DFT results

At the r2SCAN meta-GGA level, zincblende GaAs (F-43m) shows a VRH Poisson's ratio of 0.238, a calculated Vickers hardness (empirical relation) of 7.102 GPa, a longitudinal sound speed in the polycrystalline material of 5.108 km/s, a transverse sound velocity v_t of the polycrystalline aggregate of 2.995 km/s and a Debye temperature Θ_D from the average sound velocity of 348.1 K. Measurements on it find a Poisson's ratio of 0.244 (isotropic average of measured elastic constants), a Vickers hardness of 6.8 GPa (load 0.5 N, 295 K), a longitudinal speed of sound of 5.09 km/s (298 K), a transverse speed of sound of 3.35 km/s (single crystal, 300 K, piezoelectrically active shear mode) and a Debye temperature of 344 K (cubic).

According to DFT (PBEsol), Zr4CoIr3Sb4 (P-43m) has a VRH Poisson's ratio of 0.294, a longitudinal sound speed in the polycrystalline material of 5.072 km/s, a transverse sound velocity v_t of the polycrystalline aggregate of 2.740 km/s and a Debye temperature Θ_D from the average sound velocity of 334.6 K.

According to DFT (PBEsol), ScRh (Pm-3m) (on the lattice of YRh) has a VRH Poisson's ratio of 0.282, a longitudinal sound speed in the polycrystalline material of 4.098 km/s, a transverse sound velocity v_t of the polycrystalline aggregate of 2.256 km/s and a Debye temperature Θ_D from the average sound velocity of 279.0 K. As measured, unstrained ScRh (CsCl type, Pm-3m) has a Debye temperature of 409 K (calorimetric, extrapolated to 0 K).

According to r2SCAN meta-GGA, PtAs2 (Pa-3) has a VRH Poisson's ratio of 0.236, a longitudinal sound speed in the polycrystalline material of 5.198 km/s, a transverse sound velocity v_t of the polycrystalline aggregate of 3.057 km/s and a Debye temperature Θ_D from the average sound velocity of 384.3 K. Experiment gives PtAs2 (Pa-3) a Debye temperature of 325 K (approximate).

According to DFT (PBEsol), PbZrO3 (Pm-3m) (at 5 GPa) has a VRH Poisson's ratio of 0.300, a longitudinal sound speed in the polycrystalline material of 6.077 km/s, a transverse sound velocity v_t of the polycrystalline aggregate of 3.250 km/s and a Debye temperature Θ_D from the average sound velocity of 451.3 K.

At the DFT (PBE) level, zincblende CdTe (cell parameters taken from HgTe) shows a VRH Poisson's ratio of 0.318, a longitudinal sound speed in the polycrystalline material of 3.058 km/s, a transverse sound velocity v_t of the polycrystalline aggregate of 1.581 km/s and a Debye temperature Θ_D from the average sound velocity of 158.1 K. As measured, unstrained CdTe (F-43m) has a Debye temperature of 160 K (calorimetric, limit T to 0 K). As measured, unstrained CdTe (zincblende, F-43m) has a Poisson's ratio of 0.41, a longitudinal speed of sound of 3.4 km/s (300 K) and a transverse speed of sound of 1.7 km/s (300 K).

At the DFT (PBE) level, L12 Ni3Ge (Pm-3m) shows a VRH Poisson's ratio of 0.304, a longitudinal sound speed in the polycrystalline material of 5.860 km/s, a transverse sound velocity v_t of the polycrystalline aggregate of 3.110 km/s and a Debye temperature Θ_D from the average sound velocity of 459.2 K.

At the DFT (PBE) level, AlSb (F-43m) shows a VRH Poisson's ratio of 0.255, a calculated Vickers hardness (empirical relation) of 4.371 GPa, a longitudinal sound speed in the polycrystalline material of 4.633 km/s, a transverse sound velocity v_t of the polycrystalline aggregate of 2.659 km/s and a Debye temperature Θ_D from the average sound velocity of 282.5 K. Experiment gives it a Poisson's ratio of 0.268 (isotropic average of measured elastic constants), a Knoop hardness of 4 GPa, a longitudinal speed of sound of 4.91 km/s, a transverse speed of sound of 2.84 km/s and a Debye temperature of 292 K (zincblende, 300 K).

According to DFT (PBEsol), rock-salt MgS (Fm-3m) has a VRH Poisson's ratio of 0.217, a longitudinal sound speed in the polycrystalline material of 7.513 km/s, a transverse sound velocity v_t of the polycrystalline aggregate of 4.517 km/s and a Debye temperature Θ_D from the average sound velocity of 574.3 K.

At the optB88-vdW level, AuCu3-type YSn3 shows a VRH Poisson's ratio of 0.375, a longitudinal sound speed in the polycrystalline material of 3.367 km/s, a transverse sound velocity v_t of the polycrystalline aggregate of 1.506 km/s and a Debye temperature Θ_D from the average sound velocity of 170.0 K. In experiments on it, the Debye temperature is 210 K (calorimetric).

According to DFT (PBEsol), α′-Ag3In has a VRH Poisson's ratio of 0.380, a longitudinal sound speed in the polycrystalline material of 3.686 km/s, a transverse sound velocity v_t of the polycrystalline aggregate of 1.620 km/s and a Debye temperature Θ_D from the average sound velocity of 208.8 K.

At the DFT (PBE) level, Ti3NbN4 (Pm-3m) shows a VRH Poisson's ratio of 0.228, a longitudinal sound speed in the polycrystalline material of 9.382 km/s, a transverse sound velocity v_t of the polycrystalline aggregate of 5.567 km/s and a Debye temperature Θ_D from the average sound velocity of 853.8 K.

At the optB88-vdW level, SnSiGe2 (P-4m2) shows a VRH Poisson's ratio of 0.227, a calculated Vickers hardness (empirical relation) of 5.637 GPa, a longitudinal sound speed in the polycrystalline material of 4.785 km/s, a transverse sound velocity v_t of the polycrystalline aggregate of 2.845 km/s and a Debye temperature Θ_D from the average sound velocity of 315.4 K.

At the DFT (PBEsol) level, pyrochlore Cd2Nb2O7 shows a VRH Poisson's ratio of 0.283, a longitudinal sound speed in the polycrystalline material of 6.539 km/s, a transverse sound velocity v_t of the polycrystalline aggregate of 3.595 km/s and a Debye temperature Θ_D from the average sound velocity of 511.8 K.

At the DFT (PBEsol) level, CsAlSe2 (Fd-3m) shows a VRH Poisson's ratio of 0.403, a longitudinal sound speed in the polycrystalline material of 3.363 km/s, a transverse sound velocity v_t of the polycrystalline aggregate of 1.355 km/s and a Debye temperature Θ_D from the average sound velocity of 135.7 K.

At the r2SCAN meta-GGA level, RuO2 (Pa-3) shows a VRH Poisson's ratio of 0.275, a longitudinal sound speed in the polycrystalline material of 8.259 km/s, a transverse sound velocity v_t of the polycrystalline aggregate of 4.603 km/s and a Debye temperature Θ_D from the average sound velocity of 722.1 K. As measured, RuO2 (P42/mnm) has a Debye temperature of 544 K (single crystal, calorimetric, T^3 term of specific heat down to 2 K).